Simulation summary

Compound  Symmetry  System  Theory  Remark  Average volume per atom [A^3/atom]  expt.
W3TiS2Se6  Pm  -  GFN1-xTB (tight binding)  -  18.1  -
Ga  Cmce  +1.2% biaxial strain in the (100) plane  DFT (PBE)  -  20.7  unstrained Ga (Cmce): volume = 19.47 Å³/atom (diffraction)
LaBiAl2O6  R32  +1.5% equibiaxial strain in (0001)  CHGNet 0.3.0+D3(BJ) (machine-learned potential)  -  11.1  -
In8HfSiO16  P-1  under 6 GPa  CHGNet 0.3.0+D3(BJ) (machine-learned potential)  -  12.8  -
MgZn4O5  Cm  +1% equibiaxial strain in (100)  rigid-ion Morse (force field)  -  11.8  -
WVF6Cl2  Fm-3m  -  DFT (PBE)  -  14.3  -
Ti5CN4  I4/m  -  MACE-MPA-0 (machine-learned potential)  -  9.6  -
MnGeO3  R3c  -  DFT (r2SCAN)  not the ground state  9.9  MnGeO3 (Pbca): volume = 12.07 Å³/atom (diffraction)
SrGa2TiO6  R32  -  LAK  -  11.3  -
Cr2Te3  P-31c  -  DFT (PBEsol)  -  23.7  volume = 24.27 Å³/atom (diffraction)
rutile GeO2  P42/mnm  at 12 GPa  rigid-ion Morse (force field)  -  9.0  GeO2 (P42/mnm) at ambient pressure: volume = 9.26 Å³/atom (diffraction)
SnZn3Te4  P4/mmm  under 4 GPa  DFT (PBE)  -  24.5  -